uranium nickel germanide (UNi2Ge2) [I4/mmm], (100) biaxial strain, ε∥ = +3%, ε⊥ = 0
functional: DFT-PBEsol
nearest-neighbor distance averaged over all atoms: 2.520 Å
smallest first-neighbour distance of germanium: 2.365 Å
longest center-to-vertex distance in the Ge coordination polyhedron: 2.520 Å

BaAu2As2 [P21/m]
functional: PET-OMat-S (machine-learned potential)
GH: 22.68 GPa
VRH Young's modulus: 61.24 GPa
νH: 0.350
longitudinal wave velocity of the polycrystalline aggregate: 3.217 km s⁻¹
polycrystalline shear wave velocity: 1.545 km s⁻¹
Debye temperature derived from elastic moduli: 179.8 K

Ba2HfFeO6 [Fm-3m]
functional: PBEsol+SOC
net magnetic moment μ: 0.20 μB/atom

PtCo5Ni4 intermetallic [P3m1]
functional: DFT (r2SCAN)
volume per atom: 11.3 Å3/atom

Ba3SrTa2O9 [P63/m]
functional: optPBE-vdW
volume per atom: 16.9 Å3/atom
experiment: volume 16.35 Å³/atom (diffraction)

Y2NBi [P4/nmm], sheared by +2.25% between the [100] and [001] axes
functional: rMS-RPBEl
calculated Eg: 0.00 eV

La2LuNiAl3Ge2 [Amm2], +2% uniaxial strain along [010]
functional: MACE-MPA-0 (machine-learned potential)
elastic strain energy: 1.055 meV per atom
tension-positive uniaxial stress: 0.802 GPa

TaRu6Al5 intermetallic [Cmmm]
functional: DFT (r2SCAN)
formation enthalpy: -0.77 eV/atom